We ran r2SCAN + spin-orbit coupling on YV4Fe8 (space group I4/mmm, tetragonal) and found that its spin magnetisation is 0.73 T. When Cd2OSe (space group Cmc21) is calculated with r2SCAN meta-GGA, the mean Bader charge (Cd) is 1.04 e, the mean Bader charge (O) is -1.20 e and the mean Bader charge (Se) is -0.88 e. When CaLa2Ru6P6 (space group Immm, orthorhombic) is calculated with r2SCAN meta-GGA (remark: metallic, and in good metals electrons carry most of the heat), the bulk over shear modulus is 1.63, the longitudinal sound speed is 5.29 km/s, the transverse sound speed is 3.07 km/s, the mean sound speed is 3.41 km/s, the Debye temperature is 391 K and the minimum lattice thermal conductivity is 0.95 W/(m K). When Zr2ZnGa3 (space group R-3m, rhombohedral) is calculated with r2SCAN meta-GGA, the magnetisation is 0.056 T and the spin polarisation at Fermi level is 8 %. We ran r2SCAN+rVV10 on Cs2Ce2S5 (space group Cmce, orthorhombic) and found that its electron effective mass is 21.00 m_e. We ran r2SCAN+U on BaCoO2Br (space group Cmcm) and found that its calculated least direct gap is 2.17 eV. When SrPd3Pt2 (space group P6/mmm, hexagonal) is calculated with r2SCAN meta-GGA, the width of hyperbolic range is 0.00 eV and the mean interband ε2 from 800 to 2500 nm is 41. When Sc6AsP3S2 (space group C2/m, monoclinic) is calculated with r2SCAN meta-GGA, the electrons per atom (filled shells, Sc 3d) is 1.8, the band centre from the Fermi level (filled shells, Sc 3d) is -3.40 eV, the electrons per atom (filled shells, As 4s) is 1.6, the band centre from the Fermi level (filled shells, As 4s) is -11.33 eV, the electrons per atom (filled shells, As 4p) is 4.1 and the band centre from the Fermi level (filled shells, As 4p) is -3.14 eV. We ran r2SCAN meta-GGA on La2NbPt3Ge4 (space group P-4m2, tetragonal) and found that its magnetic moment is 0.00 μB/atom. When europium oxyiodide (space group P4/nmm, tetragonal) is calculated with r2SCAN+rVV10, the quadrupole coupling size (I) is 163 MHz and the highest NQR line (I) is 48.8 MHz. We ran r2SCAN meta-GGA on Ti3Ni4Ga2 (space group P-3m1, trigonal) (remark: metallic, and in good metals electrons carry most of the heat) and found that its bulk over shear modulus is 3.85, its longitudinal sound speed is 5.52 km/s, its transverse sound speed is 2.43 km/s, its mean sound speed is 2.74 km/s, its Debye temperature is 349 K and its minimum lattice thermal conductivity is 1.1 W/(m K). We ran r2SCAN+rVV10 on HgSnBi2 (space group R-3m, rhombohedral) and found that its width of hyperbolic range is 0.00 eV and its mean interband ε2 from 800 to 2500 nm is 56. We ran r2SCAN meta-GGA on eta-MgZn2 (space group P6_3/mmc, hexagonal) and found that its volume is 16.0 Å³/atom. When it is measured, the volume is 16.23 Å³/atom (diffraction). When LiAlF4 (space group P21/c) is calculated with r2SCAN meta-GGA, the hole mass (at 6° from c) is 1.5 m_e, the hole mass (along b) is 10 m_e and the hole mass (at 6° from the normal to the bc plane) is 30 m_e. We ran r2SCAN meta-GGA on TiNbNi (space group Fmmm, orthorhombic) and found that its interband ε2 (0.5 eV) is 118, its interband ε2 (0.75 eV) is 75, its interband ε2 (1 eV) is 56, its interband ε2 (1.25 eV) is 52, its interband ε2 (1.5 eV) is 41 and its interband ε2 (2 eV) is 28. When C18H22Br4Hg2S2 (space group P-1, triclinic) is calculated with HSE06 hybrid DFT, the calculated band gap is 3.91 eV.